Computed values

The (100) surface of SrO2 (space group Cmcm) (7.7 Å film) was studied in HSE12, where its ionization energy equals 5.41 eV.
Within DFT-PBEsol, a neutral Pt-on-S antisite in a sheet of PtS2 (36-atom cell) (remark: doubtful) is found to have an ionization energy of 6.11 eV.
The (110) surface of ZnO (space group I4cm) (9.0 Å film) was studied in r2SCAN+rVV10, where its ionization energy equals 6.15 eV. When ZnO (P63mc) is measured, the ionisation energy is 7.92 eV.
the orthorhombic Cd2ZnS2Te (010) surface (space group Imm2, no. 44) (6.3 Å film) was studied in hybrid DFT (HSE06), where its ionization energy equals 5.56 eV.
the tetragonal KAg2PSe4 (100) surface (space group I-42m, no. 121) (6.8 Å film) was studied in MS0, where its ionization energy equals 4.80 eV.
the monoclinic BaAuSbTe3 (010) surface (space group P21/m, no. 11) (6.7 Å film) was studied in vdW-DF2, where its ionization energy equals 4.57 eV.
Within DFT (r2SCAN), the (001) face of monoclinic CdGeO3 (cadmium metagermanate) (space group C2/c, no. 15) (7.9 Å film) is found to have an ionization energy of 6.78 eV.
the orthorhombic ordered K0.5Li0.5CuBr2 (001) surface (space group I222, no. 23) (12.5 Å film) was studied in DFT-PBEsol, where its ionization energy equals 5.35 eV.
A free-standing 2D crystal of monoclinic ordered In2SSe1.5Te0.5 (space group Pm, no. 6) (1 layer) was studied in rVV10 (remark: doubtful), where its ionization energy equals 5.87 eV.
A free-standing 2D crystal of monoclinic ordered W0.4Mo0.6S0.8Se1.2 (space group Cm, no. 8) (2 layers) was studied in HSE12s (remark: doubtful), where its ionization energy equals 5.58 eV.
the trigonal NaGeBiTe3 (11-20) surface (space group P3m1, no. 156) (8.6 Å film) was studied in DFT (r2SCAN), where its ionization energy equals 4.69 eV.
The (10-10) surface of Li2ZrF6 (space group P-31m) (12.9 Å film) was studied in r2SCAN+rVV10, where its ionization energy equals 9.26 eV.
A sheet of TiMo2S5Se (space group Cm) (1 layer) was studied in HISS (remark: doubtful: this k-mesh is coarse for a metal), where its ionization energy equals 6.61 eV.
Within mBEEF, a sheet of Zr2S3Se (space group Pmn21) (1 layer) is found to have an ionization energy of 6.69 eV. As measured, ZrS1.5Se0.5 (alloy, P-3m1) has an ionisation energy of 6.74 eV ((001) face, photoemission threshold).
A free-standing 2D crystal of monoclinic Sn4PtS3Se7 (space group Cm, no. 8) (1 layer) was studied in SCAN+rVV10 (remark: doubtful), where its ionization energy equals 6.27 eV.
The (001) surface of TiSe2 (space group Fd-3m) (5.0 Å film) was studied in hybrid DFT (HSE06), where its ionization energy equals 6.04 eV.
The (010) surface of CsPdTe (space group C2/m) (9.1 Å film) was studied in DFT-PBEsol, where its ionization energy equals 4.15 eV.
Within DFT (LDA), the orthorhombic KCO2H (100) surface (space group Cmcm, no. 63) (11.7 Å film) is found to have an ionization energy of 6.83 eV.
A (10-10) surface slab of LiLaAg2P2 (about 15 Å thick (on the ordered crystal's own axes), with Au for the outermost Ag) was studied in DFT-PBEsol, where its ionization energy equals 3.53 eV.
Within DFT-PBEsol, the orthorhombic CsAlSe2 (110) surface (space group Ama2, no. 40) (11.0 Å film) (remark: doubtful: the cells may differ in a second way, such as a distortion that only some of them made, so their differences needn't come from the stated change) is found to have an ionization energy of 5.15 eV.
Within HISS, the tetragonal K2NiO2 (110) surface (space group I4/mmm, no. 139) (8.3 Å film) is found to have an ionization energy of 5.82 eV.
The (010) surface of La2ScTiO6 (space group P21/c) (11.3 Å film) was studied in HSEsol (remark: doubtful: this k-mesh is coarse for a metal), where its ionization energy equals 3.68 eV.
the tetragonal ordered In0.8Al0.2Sb (100) surface (space group I-4m2, no. 119) (6.9 Å film) was studied in DFT-PBEsol, where its ionization energy equals 4.64 eV.
the tetragonal SrGaAlSe4 (100) surface (space group P4/nbm, no. 125) (7.7 Å film) was studied in DFT (LDA), where its ionization energy equals 6.31 eV.
The (010) face of orthorhombic ZnTe (zinc telluride) (space group Pmmn, no. 59) (19.8 Å film) was studied in hybrid DFT (HSE06), where its ionization energy equals 5.58 eV. When ZnTe (cubic) is measured, the ionisation energy is 5.76 eV (298 K, photoelectric threshold).
Within r2SCAN+D3(BJ), a free-standing 2D crystal of orthorhombic LaBrI2 (space group Cmcm, no. 63) (1 layer) is found to have an ionization energy of 6.55 eV.
Within DFT (r2SCAN), the (10-10) surface of LiGaPb2O6 (space group P-31m) (14.0 Å film) is found to have an ionization energy of 6.59 eV.
Within DFT (r2SCAN), the (010) face of monoclinic FeTa2O6 (iron(II) tantalate) (space group C2/m, no. 12) (7.5 Å film) is found to have an ionization energy of 3.73 eV.
The (100) surface of Ba2YTaO6 (space group I4/m) (5.9 Å film) was studied in DFT-PBEsol, where its ionization energy equals 4.91 eV.
Within MS-B86bl, the orthorhombic CaMgGe (001) surface (space group Pnma, no. 62) (8.3 Å film) is found to have an ionization energy of 2.46 eV.
Within HISS, the monoclinic Cs2Cd2SPo2 (010) surface (space group C2/m, no. 12) (4.7 Å film) is found to have an ionization energy of 5.22 eV.
The (10-10) face of trigonal Cs2SnCl6 (cesium hexachlorostannate) (space group P-3m1, no. 164) (6.2 Å film) was studied in hybrid DFT (HSE06), where its ionization energy equals 7.16 eV.